## ordered GaTe0.25Se0.5S0.25 [P3m1, no. 156]
SevenNet-l3i5+D3(BJ) (machine-learned potential) results
bulk modulus B0: 29 GPa

## NW [P6_3/mmc, no. 194]
DFT (PBEsol) results
bulk modulus B0: 410 GPa
experiment: NW (P-6m2): bulk modulus 383 GPa

## C3In5N [P6_3mc, no. 186]
PET-OMat-S (machine-learned potential) results
bulk modulus B0: 94 GPa

## wurtzite TeZn [P6_3mc, no. 186]
DFT (PBEsol) results
bulk modulus B0: 51 GPa
experiment: TeZn (cubic ZnS type, F-43m): bulk modulus 51 GPa (mean cation polyhedral modulus, equals crystal's by symmetry)